formula; symmetry; system; functional; remark; result; measured
PtAg3Cu4; R3m, No. 160; -; PET-OMat-S (machine-learned potential); -; enthalpy of formation 0.0 eV/atom; -
ordered Cd0.875Hg0.125Se0.75Te0.25; Amm2, No. 38; arsenic-on-selenium substitution (site 4 of 4), 1 in 12; rev-vdW-DF2; doubtful: it includes the strain energy of another functional's geometry; substitution energy 1.9 eV; -
Ga2NAs; P3m1, No. 156; (11-20)-oriented surface, 9.0 Å film; LDA; -; electron affinity 4.6 eV; -
AgP2BiSe6; R-3, No. 148; freestanding sheet, 1 layer; PBE0@PBE; doubtful: the k-mesh, or the interpolation on it, may be too coarse; calculated min. direct gap 3.289 eV; AgP2BiSe6 (R-3): smallest direct gap 1.67 eV (at 20 K, by thermoreflectance, on a thin flake)